{"compound": "LaY4", "space_group": "I4/m", "method": "PET-OMAD-S (machine-learned potential)", "E_f [eV atom⁻¹]": 0.1}
{"compound": "Ba₂Cu₂La₂S₄SeTe", "space_group": "Amm2", "method": "PBEsol+D3", "E_f [eV atom⁻¹]": -1.7}
{"compound": "ZrZnGa₂ intermetallic", "space_group": "P4/mmm", "method": "DFT (r2SCAN)", "E_f [eV atom⁻¹]": -0.5}
{"compound": "InGa2AlAs4", "space_group": "R3m", "method": "DFT (PBEsol)", "remark": "doubtful: the gap is so narrow that the bands may be crossed or inverted", "theoretical Eg [eV]": 0.0}
{"compound": "titanium niobium phosphide (TiNbP₂)", "space_group": "P3̄m1", "system": "at the lattice parameters of TiWP₂", "method": "SOGGA", "remark": "without LO-TO splitting", "highest phonon wavenumber at q = 0 (without LO–TO splitting) [cm-1]": 436}
{"compound": "calcium iron oxide (Ca₂FeO₃)", "space_group": "Immm", "method": "r²SCAN+rVV10", "remark": "not the ground state", "volume [A^3/atom]": 12}
{"compound": "CNTi₂Zr₂", "space_group": "Cmmm", "method": "hybrid DFT (HSE06)", "DOS near EF (about ±0.4 eV) [states/eV per atom]": 0.415, "ω_max(Γ) of the simulation cell [cm-1]": 661.5, "enthalpy of mixing ΔH_mix from the Cmmm end members Zr₄CN and Ti₄CN [meV atom⁻¹]": 8.722}
{"compound": "TlGaSSe", "space_group": "R3m", "method": "r²SCAN+D3(BJ)", "me* [mₑ]": 0.10}
{"compound": "magnesium platinum aluminum germanide (Mg₃PtAl₃Ge₂)", "space_group": "P6̄2m", "method": "PET-OMAD-S (machine-learned potential)", "volume [A^3/atom]": 17}
{"compound": "copper gallium oxide (CuGaO₂)", "space_group": "I4̄2d", "method": "HISS", "remark": "doubtful", "theoretical Eg [eV]": 1.4, "experiment": "CuGaO2 (phase not stated): optical gap 3.6 eV (direct absorption edge, at F and L points)"}
{"compound": "cubic Cu₃N", "system": "ε_biax = +1.6% in the (110) plane", "method": "PBEsol+U", "volume [A^3/atom]": 14, "experiment": "unstrained Cu3N (Pm-3m): volume 13.87 Å³/atom (diffraction)"}
{"compound": "titanium selenide (TiSe)", "space_group": "P6̄m2", "method": "PET-OMat-S (machine-learned potential)", "volume [A^3/atom]": 17, "experiment": "TiSe (P63/mmc): volume 17.06 Å³/atom (diffraction)"}
{"compound": "Be₃Se₅TeZn₃", "space_group": "P3m1", "method": "DFT (r2SCAN)", "lowest optical phonon frequency at Γ (imaginary shown as negative) [cm-1]": 38.40}
{"compound": "Cr₃Al intermetallic", "space_group": "Pm3̄n", "system": "at the lattice parameters of Cr₃Si", "method": "DFT (PBEsol)", "lowest optical phonon frequency at Γ (imaginary shown as negative) [cm-1]": 194.4}
{"compound": "CdVPd2", "space_group": "P4/mmm", "method": "optB86b-vdW", "remark": "doubtful: it includes the strain energy of another functional's geometry", "E_f [eV atom⁻¹]": -0.3}
{"compound": "AsGa₄NP₂", "space_group": "I4̄2m", "method": "PET-OMAD-S+D3(BJ) (machine-learned potential)", "remark": "without LO-TO splitting", "highest phonon wavenumber at q = 0 (without LO–TO splitting) [cm-1]": 551}
{"compound": "Cd₅Hg₂S₆Se", "space_group": "Imm2", "system": "+2% [100] uniaxial strain", "method": "DFT (r2SCAN)", "volume [A^3/atom]": 26}
{"compound": "Ti2PtS3Se3", "space_group": "P3m1", "system": "on the lattice of Sn2PtS3Se3", "method": "rVV10", "DOS near EF (about ±0.2 eV) [states/eV per atom]": 0.350}
{"compound": "potassium lutetium selenide (KLuSe₂)", "space_group": "P3̄m1", "system": "ε_biax = -1% in the (101̄0) plane", "method": "DFT (r2SCAN)", "theoretical Eg [eV]": 2.4}
{"compound": "rock salt CaO", "space_group": "Fm3̄m", "system": "+0.8% [110] uniaxial strain", "method": "PET-OMat-S (machine-learned potential)", "volume [A^3/atom]": 14, "experiment": "unstrained CaO (Fm-3m): volume 13.92 Å³/atom (298 K, diffraction)"}
{"compound": "SrAg2Se2", "space_group": "I4/mmm", "method": "DFT-LDA", "theoretical lowest direct bandgap [eV]": 0.633}
{"compound": "BiSSbSeTe", "space_group": "Cm", "method": "HSE06+D3(BJ)", "E_f [eV atom⁻¹]": -0.3}
{"compound": "magnesium silicide (Mg₂Si)", "space_group": "Fm3̄m", "system": "[001] axis strained by +2.4%, remaining dimensions unchanged", "method": "WC", "strain energy [meV atom⁻¹]": 4.347, "σ_uniaxial (tensile > 0) [GPa]": 2.721}
{"compound": "CsICl2", "space_group": "P63/mmc", "method": "DFT (PBEsol)", "theoretical Eg [eV]": 2.4}